rev-vdW-DF2 gives the (100) surface of SrMgAu5 (I-4m2) (7.1 Å film) an electronic DOS in a window of about ±0.2 eV centered on the Fermi energy of 0.325 states/eV per atom.
PET-OMat-S (machine-learned potential) gives La2Rh2Ga (Cmce) a bulk elastic modulus of 81 GPa.
HSE06 predicts that a thin (001)-oriented layer of LaAuIn (about 12 Å thick (on the ordered crystal's own axes)) has an E_vac − E_F of 3.1 eV.
r²SCAN gives O substituting for F in K4H3F (Pm-3m) (1 in 4) a total spin moment m_s of the cell of 0.999 Bohr magnetons and a max. atomic spin moment m_s of 0.588 Bohr magnetons.
PBEsol gives a neutral Se monovacancy (site 1 of 3) in a sheet of ordered Hf0.5Zr0.5S0.5Se1.5 (48-atom cell) (remark: doubtful: the moment doesn't fit the electron count, so bands are partly filled on this k-mesh) a total spin moment m_s of the cell of 0.800 Bohr magnetons and a max. atomic spin moment m_s of 0.044 Bohr magnetons.
DD-r2SCANH predicts that a neutral Zn monovacancy (site 2 of 2) in ordered Mg0.375Cd0.375Zn0.25S (P-4) (32-atom cell) has a total spin moment m_s of the cell of 2 Bohr magnetons and a max. atomic spin moment m_s of 0.321 Bohr magnetons.
r²SCAN predicts that a neutral Al-on-Zn antisite in NbZn2Al (P4/mmm) (32-atom cell) has an electronic DOS in a window of about ±0.4 eV centered on the Fermi energy of 0.222 states/eV per atom.
PET-OMAD-S (machine-learned potential) gives Au3In5Sb (Imm2) a formation energy of -0.2 eV per atom.
PBEsol predicts that a neutral Na-on-Sr antisite in Na2SrPbCl6 (R3) (40-atom cell) has a total spin moment m_s of the cell of 0.999 Bohr magnetons and a max. atomic spin moment m_s of 0.074 Bohr magnetons.
Measurements on undoped Li2In2SiS6 (Cc) find an optical gap of 3.61 eV (at an unstated temperature). HSE06 gives a neutral In-on-Li antisite (site 2 of 2) in Li2In2SiS6 (Cc) (44-atom cell) a theoretical widest band gap in the vicinity of the Fermi level of 1.643 eV and a theoretical E_LUMO − E_HOMO of 1.643 eV.
HSE06 gives the (100) surface of Nb3Al2 (P4/mbm) (10.4 Å film) an E_vac − E_F of 4.2 eV.
PBEsol predicts that a Fe atom occupying a Nb lattice site in niobium monosulfide (P-6m2) (5.56% Fe) has a lattice parameter a of 3.252 angstrom, a unit-cell edge length c of 3.295 angstrom, an average nearest-neighbor distance at the 6-coordinate dopant site of 2.481 angstrom and a relative variation of the volume per atom of -0.518 %.